ordered K$_{0.5}$Li$_{0.5}$TaO$_3$ (Pmm2), uniaxially strained by -1.6% along [010] / PBE / maximum first-shell bond length around tantalum 2.210 Å / mean transverse strain ε$_{trans}$ 0.465 %
ordered In$_{0.5}$Ga$_{0.5}$N (Cm), -0.75% equibiaxial strain in (010) / PBEsol / unit cell dimension a 12.28 Å / b lattice parameter 3.367 Å / unit-cell edge length c 7.948 Å / mass per unit volume 6.678 g/cc / ⟨d$_{NN}$⟩ 1.990 Å / shortest N nearest-neighbour distance 1.928 Å
TaNbCo6 (P-6m2) / PBEsol / DOS near E$_F$ (about ±0.2 eV) 0.946 states/eV per atom
CoTiPSb (P3m1), at 2 GPa / rSCAN / theoretical band gap 0.00 eV
ordered Cd$_{0.5}$Zn$_{0.5}$S (P3m1), -2.4% equibiaxial strain in (10-10) / r2SCAN / unit-cell edge length c 25.68 Å / mass per unit volume 4.590 g/cc / ⟨d$_{NN}$⟩ 2.380 Å / shortest Cd nearest-neighbour distance 2.478 Å / maximum first-shell bond length around cadmium 2.507 Å / relative change in the (10-10) interplanar spacing 2.542 %
AgK$_5$Se$_3$ (P-62m), (0001)-plane biaxial strain: +1.5%, cell clamped out of plane / PBE+D3(BJ) / energy relative to the unstrained structure 2.715 meV per atom / direction-averaged in-plane stress σ$_{ip}$ (positive for tension) 0.789 GPa
L10 NiZn (P4/mmm) / PBE / volume per atom 12.0 A^3/atom [measured: volume = 12.19 Å³/atom (diffraction)]
B3 MgO / r2SCAN / volume per atom 11.9 A^3/atom [measured: MgO (Fm-3m): volume = 9.28 Å³/atom (77 K, diffraction)]
Mn$_3$WZn$_4$ (P4/mmm) / MACE-MPA-0 (machine-learned potential) (remark: without LO-TO splitting) / highest phonon wavenumber at q = 0 (without LO–TO splitting) 249 cm⁻¹
CoRh$_7$Ru$_6$ (P3m1), (0001)-plane biaxial strain: +2%, cell clamped out of plane / PBE (remark: doubtful) / energy relative to the unstrained structure 20.15 meV per atom
MgO$_2$Sn (P2$_1$/m) / rev-vdW-DF2 / average distance from the Mg site to its 4 nearest neighbors 2.007 Å
Heusler MnCo2Si (Fm-3m) / LDA / magnetization M 1.25 μB per atom [measured: saturation moment per atom = 1.195 μB (single crystal, 5 K, SQUID magnetometry)]
ordered Ti$_{0.5}$Zr$_{0.5}$S$_2$ (P-3m1) / r2SCAN+rVV10 / theoretical band gap 0.27 eV
ordered Cd$_{0.5}$Mg$_{0.5}$WO$_4$ (P2) / SevenNet-l3i5 (machine-learned potential) (remark: without LO-TO splitting) / highest phonon wavenumber at q = 0 (without LO–TO splitting) 838 cm⁻¹
KO$_6$YZr$_2$ (P4/mmm) / PBE / ΔH$_f$ -3.10 eV/atom
FeMnNi$_3$Pd$_3$ (P-4m2) / r2SCAN+rVV10 / magnetization M 1.28 μB per atom
AlNaTe$_2$ (I4/mcm) / PBEsol / bulk modulus B$_0$ 26 GPa
CuGe3Se3Te (P4/mmm) / PBEsol / DOS near E$_F$ (about ±0.2 eV) 0.448 states/eV per atom
GeMgN$_2$ (P3m1), uniaxially strained by -1.6% along [0001] / PBE (remark: doubtful: the gap is so narrow that the bands may be crossed or inverted) / theoretical band gap 0.05 eV [measured: GeMgN2 (Pna21): band gap = 4.28 eV (film, optical transmittance)]
Co$_5$Ir (Amm2) / PBE / volume per atom 11.6 A^3/atom
W2MoSi6 (Fmmm), +1.5% uniaxial strain along [001], other dimensions held / PBEsol / ⟨d$_{NN}$⟩ 2.589 Å / shortest Mo nearest-neighbour distance 2.605 Å / maximum first-shell bond length around molybdenum 2.633 Å
Au$_3$Co$_2$In$_3$ (P3m1), uniaxially strained by +1.5% along [0001] / rVV10 / volume per atom 21.6 A^3/atom
MgO$_3$Ti (P4mm) / r2SCAN (remark: doubtful) / electron effective mass m* 1.05 m₀
Au$_3$Cu$_3$Sn$_2$ (Pm) / PET-OMat-S (machine-learned potential) / ΔH$_f$ -0.04 eV/atom